Formula  Symmetry  System  Theory  Volume [Å³/atom]  measured
Ge$_{3}$Si$_{3}$Sn$_{2}$  Pm, No. 6  -  DFT-r2SCAN  24.4  -
O$_{2}$P  Im$\bar{3}$, No. 204  -  HSE06+D3(BJ)  14.7  -
Ga$_{2}$V$_{2}$Y  I4/mmm, No. 139  -  OFR2  17.1  -
Cd$_{2}$SnTe$_{6}$Zn$_{3}$  P3m1, No. 156  -  DFT-PBEsol  32.3  -
AlB2-type B$_{2}$Cr  P6/mmm, No. 191  -  MS-B86bl  7.9  volume 7.82 Å³/atom (diffraction)
PbTe$_{2}$Zn  P$\bar{4}$m2, No. 115  -  DFT-PBEsol  36.0  -
Ge$_{2}$Pb$_{2}$Si  Cm, No. 8  -  PET-OMat-S (machine-learned potential)  29.8  -
AuCu$_{4}$Rh  F$\bar{4}$3m, No. 216  -  LAK  13.7  -
chalcopyrite BeN$_{2}$Si  -  -  DFT (LDA)  8.1  BeN2Si (Pna21): volume 8.36 Å³/atom (diffraction)
rhombohedral BaO$_{3}$Ti  R3m, No. 160  (11$\bar{2}$0) biaxial strain, ε = +0.8%  BEEF-vdW  13.8  unstrained BaO3Ti (R3m): volume 12.83 Å³/atom (diffraction)
AgBiIn$_{2}$NiSb  C2, No. 5  -  DFT-PBEsol  21.3  -
ZnZr$_{5}$  P4/mmm, No. 123  -  DFT (LDA)  20.3  -
Na$_{2}$PSe$_{4}$Tl  I$\bar{4}$2m, No. 121  -  r²SCAN-L  28.4  -
GeS  P2$_{1}$3, No. 198  -  DFT-HSE06  23.0  GeS (Pnma): volume 20.48 Å³/atom (diffraction)
Te$_{2}$Zr  R$\bar{3}$m, No. 166  (0001) biaxial strain, ε = -0.5%  r²SCAN+D3(BJ)  31.7  -
ε-CoSi  -  [111] axis strained uniaxially by +1.5%  MACE-MPA-0 (machine-learned potential)  10.8  -